* ordered BeZnSe₁.₅Te₀.₅ (R3m): DFT-HSE06 mean electron mass 0.18 electron masses
* ordered ZrTe₀.₅Se₀.₅ (Imma): rVV10 energy of formation -1.0 eV per atom
* SnPtS₂Te₂ (P3m1), +1% biaxial strain parallel to (0001): r2SCAN+D3(BJ) lowest optical phonon at the zone centre (negative if imaginary) 26.15 cm⁻¹
* vanadium(IV) sulfide (VS₂) (P4₂/mnm): r2SCAN+D3(BJ) density of states within about 0.4 eV of the Fermi level 0.772 states/eV per atom
* Nb₂V₂CN₃ (P3m1): DFT-PBEsol density of states within about 0.2 eV of the Fermi level 0.518 states/eV per atom, shear modulus (Hill average) 213.5 GPa, Young's modulus (Hill average) 525.2 GPa, elastic constant C11 538.0 GPa, elastic constant C12 202.2 GPa, elastic constant C13 163.7 GPa
* half-Heusler HfPtGe (F4̄3m): DFT-PBEsol computed band gap 1.2 eV
* Ta₅Cr (P4/mmm): DFT-r2SCAN volume 17 Å³ per atom
* Ir₄NiSi₂ (R3̄m), +4.5% biaxial strain parallel to (0001): PET-OMAD-S (machine-learned potential) (remark: without LO-TO splitting) top optical phonon 399 cm⁻¹
* Al₆P₅As (C222), at a pressure of 2 GPa: MS2 computed band gap 1.8 eV
* GaBP2 (R3m): PBEsol on HSE06 bands with spin–orbit coupling electron mobility at 300 K (mean over directions) 541.4 cm²/(V s), electron mobility at 300 K (in the basal plane) 508.7 cm²/(V s), electron mobility at 300 K (along c) 606.8 cm²/(V s), electron mobility at 300 K (along the stress) 508.7 cm²/(V s), electron mobility at 300 K (across the stress, on average) 557.8 cm²/(V s), hole mobility at 300 K (mean over directions) 646.3 cm²/(V s)
* Cs3KAu2AsP (Pm), -2% biaxial strain in the (001) plane: DFT (LDA) computed smallest direct gap 0.734 eV
* Y₂ScSi₆ (P6/mmm): DFT (LDA) (remark: doubtful: it includes the strain energy of another functional's geometry) energy of formation -0.5 eV per atom
* ordered Mg₀.₂₅Cd₀.₅Zn₀.₂₅O (R3m): mBJ computed smallest direct gap 1.765 eV
* ordered Hf₂Se₀.₅S₀.₅ (P6̄m2): DFT (LDA) density of states within about 0.2 eV of the Fermi level 0.424 states/eV per atom
* Sc2ZrN2 (Immm): DFT-r2SCAN density of states within about 0.4 eV of the Fermi level 0.463 states/eV per atom
* Lu2Se3 (C2/c): HSE12 computed band gap 2.4 eV
* SrLi2GeS2Se2 (C2): DFT (LDA) computed band gap 1.5 eV
* Zn₆S₃TeSe₂ (C2): DFT-r2SCAN static permittivity 9
* CsZn₄P₃ (P4/mmm), +1.2% strain applied along the [001] axis: PBEsol+D3(BJ) volume 20 Å³ per atom [measured: unstrained CsZn4P3 (P4/mmm): volume 21.56 Å³/atom (200 K, diffraction)]
* Al₆As₅Sb (Pmm2): DFT-r2SCAN density 3.813 g/cm³, mean distance to the nearest neighbour 2.475 Å, lattice constant a 4.075 Å, lattice constant b 12.24 Å, lattice constant c 5.749 Å, mean distance from the Al site to its 4 nearest neighbours 2.496 Å
* ordered Mg₀.₇₅Zn₀.₂₅Se₀.₂₅Te₀.₇₅ (R3m): DFT-PBEsol (remark: without LO-TO splitting) top optical phonon 304 cm⁻¹
* Sc₆Bi₃TeSe₂ (C2/m): DFT-r2SCAN volume 24 Å³ per atom
* HfPb₂O₆ (P3̄1m): DFT-HSE06 computed smallest direct gap 2.586 eV
* ZrIr₂Zn (P4/mmm), +1.5% biaxial strain parallel to (110): DFT-r2SCAN lattice constant a 4.181 Å, lattice constant c 3.618 Å, density 14.21 g/cm³, mean distance to the nearest neighbour 2.764 Å, shortest distance from Zr to its first shell of neighbours 2.764 Å, longest distance from Zr to its first shell of neighbours 2.994 Å
* Au3Ga2B (Pmm2): DFT-PBEsol volume 16 Å³ per atom
* LiScAuAl (F4̄3m): DFT-PBEsol elastic constant C44 90.83 GPa, Poisson's ratio (Hill average) 0.239, longitudinal speed of sound in a polycrystal 5.075 km/s, transverse speed of sound in a polycrystal 2.972 km/s, elastic Debye temperature 388.6 K
* Cs₂HfBrI₅ (I4mm): DFT-r2SCAN energy of formation -1.7 eV per atom
* CoPt3O6 (Cmmm): vdW-DF2 (remark: not the ground state) volume 12 Å³ per atom
* ordered Rb₀.₅Cs₀.₅ISe₃ (Pm): TASK mean electron mass 0.42 electron masses
* Y₂RhGa₃ (Cm): PET-OMAD-S (machine-learned potential) lowest optical phonon at the zone centre (negative if imaginary) 78.45 cm⁻¹
* Ti₄ZnInO₂ (P6̄m2), -1.2% biaxial strain parallel to (101̄0): DFT-PBEsol (remark: without LO-TO splitting) top optical phonon 516 cm⁻¹
* Li₄OBrI (I4mm): DFT-PBEsol (remark: without LO-TO splitting) top optical phonon 554 cm⁻¹